Crystal & Symmetry & System & observed & Functional & Result \\
\hline
Ir3Pd & Pm-3m & on the lattice of Ni3Pd & - & PET-OMat-S (machine-learned potential) & longitudinal speed of sound in a polycrystal 6.973 km/s; transverse speed of sound in a polycrystal 3.487 km/s; elastic Debye temperature 508.7 K \\
Al4AsP3 & P-43m & - & - & DFT (PBEsol) & elastic constant C44 57.43 GPa; Poisson's ratio (Hill average) 0.275; Vickers hardness (empirical estimate) 6.657 GPa; longitudinal speed of sound in a polycrystal 7.223 km/s; transverse speed of sound in a polycrystal 4.027 km/s; elastic Debye temperature 483.4 K \\
tetragonal PZT 50/50 & P4mm & -1.2% equibiaxial strain in (001) & - & GLLB-SC & hole mass (harmonic mean over directions) 0.610 m_e \\
tetragonal strontium hafnate & I4/mcm & - & SrHfO3 (Pnma): band gap = 6.1 eV (film, spectroscopic ellipsometry) & HSE06@PBE & calculated smallest direct gap 5.887 eV \\
trigonal TiSSe & P-3m1 & - & - & PBE+D3(BJ) & formation energy -1.14 eV per atom \\
rhombohedral Pt2LaSi & R-3m & under uniaxial strain of +2% in the [11-20] direction & - & PET-MAD-S 1.6 (machine-learned potential) & energy relative to the unstrained cell 3.914 meV/atom; uniaxial stress, positive in tension 3.075 GPa \\
α-AgF2 & Pbca & +3% biaxial strain in the (001) plane & unstrained AgF2 (Pbca): volume = 13.80 Å³/atom (diffraction) & r²SCAN+D3(BJ) & volume 13.9 Å³ per atom \\
ilmenite-type zinc metastannate & - & -0.5% equibiaxial strain in (10-10) & - & SevenNet-l3i5+D3(BJ) (machine-learned potential) & energy relative to the unstrained cell 0.403 meV/atom; mean in-plane stress, positive in tension -1.113 GPa \\